DFT results

BaRuSbO6 (P312) was studied in SevenNet-0 (machine-learned potential), where its bulk modulus equals 83 GPa.
Experimentally, Ge (Fd-3m) has a bulk modulus of 75.8 GPa (diamond cubic). germanium (Ge) was studied in Tersoff (force field), where its bulk modulus equals 76 GPa.